Formula; Symmetry; System; Functional; Remark; Result; experiment
Mo3SnS8; P-6m2, #187; -; LDA; doubtful: it includes the strain energy of another functional's geometry; ΔE_f -0.79 eV atom⁻¹; -
Sc2InAlO6; R3; -; SevenNet-l3i5 (machine-learned potential); -; "G_H 80.24 GPa; VRH Young's modulus 208.3 GPa; c11 306.5 GPa; c12 141.8 GPa; c13 105.9 GPa; c33 243.5 GPa"; -
Sr3BPO3; P63/mmc, #194; constrained to the Ba3BPO3 lattice; HSE06; -; calculated electronic band gap 2.48 eV; -
Al3B2P2As3; R3m; -3% biaxial strain in the (11-20) plane, other dimensions held; PBE; -; "mean nearest-neighbor separation 2.150 angstrom; smallest first-neighbour distance of arsenic 2.048 angstrom; longest As–X distance (X = first-shell neighbor) 2.413 angstrom"; -
YSc2In3N6; Cm, #8; -2.4% equibiaxial strain in (001); PBE; -; atomic volume 12.5 Å³ per atom; -
Ta2W3; Fmmm, #69; +1.2% equibiaxial strain in (010); PBEsol; -; "DOS near E_F (about ±0.2 eV) 0.563 states/eV per atom; strain energy 5.150 meV/atom; mean in-plane normal stress in the tension-positive convention 4.265 GPa"; -
α-trisilicon tetranitride; -; -3.6% equibiaxial strain in (0001); PBEsol; -; "lowest zone-center optical phonon frequency (negative if imaginary) 182.8 1/cm; mean high-frequency relative permittivity 4.317"; unstrained Si3N4 (P63/m): electronic permittivity = 4
K6ZnS4; P63mc; -1.5% uniaxial strain along [11-20]; PBEsol; -; average strain perpendicular to the loading direction 0.459 %; -
Ni9Pt2Co; P4/mmm; -; EAM (force field); -; "G_H 73.06 GPa; VRH Young's modulus 195.3 GPa; c11 256.0 GPa; c12 173.4 GPa; c13 172.6 GPa; c33 248.1 GPa"; -
ordered Sn0.125Si0.375Ge0.5; P-43m, #215; (111) in-plane biaxial strain of -2.25%, no out-of-plane cell relaxation; CHGNet 0.3.0 (machine-learned potential); -; "strain energy 10.11 meV/atom; mean in-plane normal stress in the tension-positive convention -3.238 GPa"; -
cubic perovskite calcium titanium trioxide; -; -; GW (G₀W₀@PBEsol); -; calculated electronic band gap 3.52 eV; CaTiO3 (Pnma): band gap = 3.2 eV (powder, 295 K, UV-vis absorption)
HgSnNAs; P3m1, #156; -; PET-OMAD-S (machine-learned potential); without LO-TO splitting; ω_max(Γ) 541 1/cm; -